First-principles data

At the DFT (PBEsol) level, SnGe3Se3Te in Amm2, orthorhombic (-1% biaxial strain in the (100) plane) shows an optical reflectance for 589 nm light of 71.53 %, a refractive index at 589 nm of 4.137, an extinction coefficient κ (λ = 589 nm) of 5.633, a refractive index at 193 nm of 1.361 and an extinction coefficient κ (λ = 193 nm) of 1.982.
According to DFT (r2SCAN), BaLaFeNbO6 in I-4, tetragonal has an enthalpy of formation of -2.99 eV per atom.
In experiments on ZnSe (zincblende, F-43m), the hole mass is 0.6 m_e. According to DFT (PBEsol), 2H-ZnSe has a harmonic mean of the directional hole effective masses of 0.265 mₑ.
At the HISS level, TaRuPd4 in F-43m, cubic (on the lattice of TaRuNi4) shows a density of states within about 0.2 eV of the Fermi energy of 0.665 states/eV per atom.
According to rMS-RPBEl, Ni4Cu5Sn3 in P3m1, trigonal has a density of states within about 0.4 eV of the Fermi energy of 0.461 states/eV per atom.
According to DFT (PBEsol), Y3O4At in P4/mmm, tetragonal (on the lattice of La3O4At) has a strong optical absorption onset E_onset at 10 μm⁻¹ of 3.058 eV, an optical reflectance for 589 nm light of 20.27 %, a refractive index at 589 nm of 2.637, an extinction coefficient κ (λ = 589 nm) of 0.032, a refractive index at 193 nm of 1.958 and an extinction coefficient κ (λ = 193 nm) of 1.372.
At the DFT (PBEsol) level, Co5Al in P-62m, hexagonal (-2% biaxial strain in the (0001) plane) shows a magnetic moment per atom of 1.09 μB per atom.
When unstrained S (R-3) is measured, the volume is 23.56 Å³/atom (183 K, diffraction). According to rev-vdW-DF2, cyclohexasulfur (S) (+1.5% biaxial strain in the (0001) plane) has a volume per atom of 22.9 Å^3/atom.
According to DFT (r2SCAN), SrRu2Ga5 in Immm, orthorhombic (+3% shear strain between [010] and [100]) has a calculated band gap Eg of 0.00 eV.
Experiment gives CuWO4 (triclinic cuproscheelite, P-1) a = 4.709, b = 5.845, c = 4.884 Å (powder x-ray diffraction, on the paper's own axes). Experiment gives unstrained CuWO4 (distorted wolframite, P-1) a density of 7.79 g/cm³ (single crystal, X-ray density, X-ray diffraction). At the DFT (r2SCAN) level, triclinic CuWO4 (+1% uniaxial strain along [001]) shows a unit-cell edge length a of 4.687 Å, a lattice parameter b of 4.887 Å, a c of 5.935 Å, a calculated density of 7.696 g/cm3, a mean distance to the closest neighbouring atom of 1.853 Å and a shortest Cu–neighbor distance in the first coordination shell of 1.912 Å.
According to DFT (PBEsol), LaLuO3 in P3m1, trigonal has a harmonic mean of the directional hole effective masses of 1.148 mₑ.
According to DFT (r2SCAN), Si2SnGe in C2/m, monoclinic has a unit-cell edge length a of 9.176 Å, a lattice parameter b of 4.795 Å, a c of 5.601 Å and a conventional-cell β of 121.6 degrees.
According to hybrid DFT (HSE06), Fe14AlSn in Cmmm has a density of states within about 0.4 eV of the Fermi energy of 0.409 states/eV per atom, a spin polarisation near the Fermi level of -43.97 % and a largest local magnetic moment (spin contribution) of 3.106 Bohr magnetons.
At the PBEsol+DMFT level, RhGe2 in Fm-3m, cubic shows a maximum dynamically screened moment of a d shell in the paramagnetic state of 0.000 Bohr magnetons, an instantaneous d-shell moment (maximum over sites) of 1.152 Bohr magnetons and a ratio of the quasiparticle effective mass to the band mass of 1.024.
According to DFT (PBEsol), Al4BN4As in R3m (at 1 GPa) has an optical reflectance for 589 nm light of 23.21 %, a refractive index at 589 nm of 2.046, an extinction coefficient κ (λ = 589 nm) of 1.174, a refractive index at 193 nm of 1.847 and an extinction coefficient κ (λ = 193 nm) of 1.158.
At the vdW-DF-C09 level, WCu8 in I4/mmm, tetragonal shows a density of states within about 0.2 eV of the Fermi energy of 0.554 states/eV per atom.